Computed values

At the PET-OMat-S+D3(BJ) (machine-learned potential) level, CdTe in Pbca (remark: doubtful: it relaxed to a cell whose proportions differ from the given one's by over 8%) shows a volume of 33.9 Å³ per atom. Experimentally, CdTe (F-43m) has a volume of 34.01 Å³/atom (diffraction).

At the DFT-HSE06 level, Rb4AlIn3Bi4H4 in P3m1 shows a volume of 30.7 Å³ per atom.

At the DFT-PBEsol level, Ag2Cu4AsPS8 in Pm shows a volume of 18.4 Å³ per atom.

At the DFT-PBEsol level, SrZnGa in P6_3/mmc (remark: doubtful: it relaxed to a cell whose proportions differ from the given one's by over 8%) shows a volume of 24.0 Å³ per atom.

According to DFT-PBEsol, La4SiP2Se in P-1 has a volume of 27.5 Å³ per atom.

At the DFT-PBEsol level, Bi2SiO5 in Cmc2_1 shows a volume of 13.8 Å³ per atom.

At the DFT-PBEsol level, ordered Ta0.5Nb0.5Zn in P4mm shows a volume of 16.3 Å³ per atom.

According to PET-MAD-S 1.6 (machine-learned potential), NH4At in P-43m has a volume of 14.7 Å³ per atom.

According to DFT-PBEsol, Cs4KCuO2S in P4/mmm has a volume of 32.7 Å³ per atom.

According to PET-MAD-S 1.6 (machine-learned potential), BaSnS3 in Pnma has a volume of 24.9 Å³ per atom.

According to PET-MAD-S 1.6 (machine-learned potential), YNbSi in I4/mmm has a volume of 20.7 Å³ per atom.

According to EAM (force field), MoFe4 in P-1 has a volume of 12.4 Å³ per atom.

According to BEEF-vdW, CoPt2Si3 in P2_1/m has a volume of 13.7 Å³ per atom.

According to DFT-PBEsol, AuBi in Fddd has a volume of 24.1 Å³ per atom.

According to DFT-PBEsol, Cs2NiPdC4N4Br2 in I4/mmm has a volume of 21.7 Å³ per atom.

At the MACE-MPA-0 (machine-learned potential) level, Li2MgTiO4 in I-4m2 shows a volume of 9.3 Å³ per atom.

According to r²SCAN+rVV10, Mg2ZrO4 in C2/m has a volume of 12.8 Å³ per atom.

According to rev-vdW-DF2, Sn2TaSe6 in R-3 has a volume of 25.6 Å³ per atom.

According to DFT (LDA), Mg4Zn4SeTe7 in Pmm2 has a volume of 29.3 Å³ per atom.

According to rVV10, CrCoTe2Br2 in P-1 has a volume of 25.3 Å³ per atom.

According to PET-OMat-S (machine-learned potential), Pd2Au3CuSn6 in C2/m has a volume of 22.0 Å³ per atom.

At the DFT-r2SCAN level, YCo4Sn6 in I-42m shows a volume of 18.8 Å³ per atom.

At the DFT-r2SCAN level, Cs4Se2Te3S in P1 shows a volume of 43.5 Å³ per atom.

According to DFT-PBEsol, ordered Sr0.5Ca0.5GeN in P2_1/m has a volume of 16.8 Å³ per atom.